r2SCAN run on Ge: the Ge(001) surface with 1 Cl, 1 Ge, 1 S and 2 H added, structure d47fb9 finished: E_rel (start = 0) = -2.98 eV
r²SCAN+rVV10 run on monoclinic Cu2As4S3Cl2(001) surface in P2_1/m, #11 finished: electron affinity (semilocal DFT) = 4.15 eV, VBM depth below vacuum (semi-local functional) = 5.75 eV
r²SCAN+rVV10 run on beta-FeSe in P4/nmm finished: theoretical energy gap = 0.62 eV
PBEsol run on rhombohedral Li2Er8H8S9 in R-3m, #166 (remark: 4f moments left out) finished: total magnetic moment per atom = 0.00 μ_B/atom
PBE run on tetragonal Ba2Ir3PtSn4 in P4/nmm, #129, spin-restricted finished: cell volume per atom = 23.9 A^3/atom
HSE06 run on rhombohedral YI3 in R-3, #148 finished: theoretical direct gap Eg^dir = 3.99 eV
r²SCAN+rVV10 run on rhombohedral K4BeP2 in R-3m, #166 finished: cell volume per atom = 31.6 A^3/atom; vs measured: volume 32.36 Å³/atom (diffraction)
r²SCAN+rVV10 run on 2H-TaTe2 in P63/mmc (remark: the magnetic order is undecided) finished: total magnetic moment per atom = 0.25 μ_B/atom